Benchmark for VC10O6N3H8 (C2)

Volume: calculated: r2SCAN+D3(BJ)-ATM 9.887 Å³/atom; PET-MAD-S 1.6+D3(BJ) (machine-learned potential) 9.783 Å³/atom; rVV10 9.904 Å³/atom; r2SCAN+D3(BJ) 9.781 Å³/atom; r2SCAN+rVV10 9.65 Å³/atom | expt.: 10.31 Å³/atom (293 K, diffraction)